First-principles data

Task: estimate the GGA-PBEsol result for a slab model of the (010) surface of FeSb₂ (ca. 13 Å thick, outermost antimony exchanged for phosphorus).
Answer: work function Φ 4.7 eV

Q: What does r²SCAN give for the (010) surface of AuCuSn8 (C222) (18.3 Å film)?
A: The work function Φ is 4.1 eV.

Q: What does GGA-PBEsol give for a (110) slab of CsCl-type TiZn (4.4 Å slab)?
A: The work function Φ is 4.4 eV.

Q: What does GGA-PBEsol give for a (010) slab of orthorhombic ordered NiGe₀.₅Si₀.₅ (#26) (11.3 Å slab)?
A: The work function Φ is 4.4 eV.

Q: What does GGA-PBE give for a (10-10) slab of trigonal PtSn₃Te₈ (#164) (3.7 Å slab)?
A: The work function Φ is 4.6 eV.

Task: estimate the r²SCAN result for a (001) slab of FeSi-type SbZr (8.4 Å slab).
Answer: work function Φ 3.9 eV

Task: estimate the SCAN result for a (001) film of Ta (about 10 Å thick, with Au for the outermost Ta).
Answer: work function Φ 5.1 eV

Q: What does GGA-PBEsol give for a (001) film of ScAg2 (about 14 Å thick, with Cu for the outermost Ag)?
A: The work function Φ is 4.7 eV.

Q: What does GGA-PBEsol give for a (100) slab of orthorhombic Mn₂SnTi (#40) (4.4 Å slab) (remark: doubtful)?
A: The work function Φ is 4.5 eV.

Task: estimate the r²SCAN result for a slab model of the (100) surface of NbO₄Ti (thickness ≈ 10 Å, indexed as {110} in the underlying tetragonal cell, Se substituted for the outermost O) (remark: doubtful).
Answer: work function Φ 5.2 eV

Task: estimate the GGA-PBE result for a (11-20) slab of rhombohedral ordered Ge₀.₅Sn₀.₅C (#160) (6.8 Å slab).
Answer: work function Φ 4.2 eV

Task: estimate the optB88-vdW result for a (100) slab of orthorhombic MoNTi (#74) (6.2 Å slab).
Answer: work function Φ 3.9 eV

Q: What does vdW-DF-cx give for a (110) film of HfRu (about 9 Å thick, with Zr for the outermost Hf)?
A: The work function Φ is 4.4 eV.

Q: What does PBE+D3(BJ) give for a 2D form of Td-Te₂W (layer count 1)?
A: The work function Φ is 4.3 eV.
In experiments on Te2W (Pmn21), the work function is 4.9 eV ((001) face, laser ARPES).

Task: estimate the r²SCAN result for a (100) slab of tetragonal NRuTa (#129) (4.5 Å slab).
Answer: work function Φ 4.4 eV

Q: What does PBEsol+D3(BJ) give for a (010) slab of monoclinic Al₂As₃B₂Sb (#8) (5.6 Å slab)?
A: The work function Φ is 5.1 eV.

Q: What does GGA-PBE give for a (100) slab of FeB-type SiTi (#62) (9.7 Å slab)?
A: The work function Φ is 3.0 eV.

Task: estimate the DFT-LDA result for Sb_V in a sheet of Se₂V (in-plane εxx = εyy = +1.6%, 1/12 substitution) (remark: not the ground state).
Answer: work function Φ 5.3 eV

Task: estimate the PBEsol+SOC result for a 2D form of MoSe₂TaTe₂.
Answer: work function Φ 5.0 eV

Task: estimate the GGA-PBE result for the (110) surface of Mg2Pb (Fm-3m) (9.8 Å film) (remark: doubtful).
Answer: work function Φ 3.6 eV

Task: estimate the revPBE result for a (100) slab of monoclinic As₂Nb (#12) (8.1 Å slab).
Answer: work function Φ 4.3 eV

Q: What does PW91 give for a (0001) slab of alpha-Co (6.0 Å slab)?
A: The work function Φ is 5.0 eV.
Experimentally, it has a work function of 5.1 eV (hcp, (0001) face, 300 K, photoemission).

Q: What does GGA-PBE give for a (101) film of MoNi (about 11 Å thick ({111} on the underlying cubic axes), with Pt for the outermost Ni)?
A: The work function Φ is 5.0 eV.

Task: estimate the HSE03 result for a (0001) slab of trigonal Te (#152) (9.9 Å slab).
Answer: work function Φ 4.4 eV
As measured, Te (A8, P3121) has a work function of 4.73 eV (thermionic).